Ta2NbC3 in P-62c, constrained to the Ta2NbN3 lattice; GGA-PBE; density of states within about 0.4 eV of the Fermi level 0.565 states/eV per atom
AgCd in P-6m2; r²SCAN; bulk modulus 82 GPa
In3Sb3SeTe8 in Cm; PBE+D3(BJ); shortest distance from Se to its first shell of neighbours 2.719 Å; longest distance from Se to its first shell of neighbours 2.755 Å
RbLaTi2O6 in P4/mmm; SevenNet-l3i5 (machine-learned potential); lowest optical phonon at the zone centre (negative if imaginary) -148.5 cm⁻¹
PdIr3GeSi in Pmma; GGA-PBEsol (remark: doubtful: it includes the strain energy of another functional's geometry); formation energy -0.2 eV/atom
LiAg2Sb in Fm-3m; MS2; density of states within about 0.2 eV of the Fermi level 0.111 states/eV per atom
PbSiAs2 in R3m; PET-OMat-S (machine-learned potential) (remark: doubtful: it includes the strain energy of another functional's geometry); formation energy 0.1 eV/atom
ZnPtF6 in R-3m; SevenNet-0 (machine-learned potential); volume 20 Å³/atom; vs observed: ZnPtF6 (R-3): volume = 12.37 Å³/atom (diffraction)
HfZrNb2O8 in Pmm2, -1% (001) biaxial strain; PW91 (remark: doubtful: the average over energy may be far from the value at the Fermi level itself, and can even change the other way); density of states within about 0.4 eV of the Fermi level 0.484 states/eV per atom
NaLaPb2O6 in Amm2; vdW-DF-cx (remark: doubtful); density of states within about 0.2 eV of the Fermi level 0.071 states/eV per atom
Co2Ni3Si10 in R-3m, +1.6% biaxial strain in the (0001) plane, other dimensions held; GGA-PBEsol; density of states within about 0.4 eV of the Fermi level 0.239 states/eV per atom; energy relative to the unstrained cell 7.898 meV/atom; mean in-plane stress, positive in tension 5.946 GPa
CuAlCl4 in P-42c; GGA-PBEsol; formation energy -1.2 eV/atom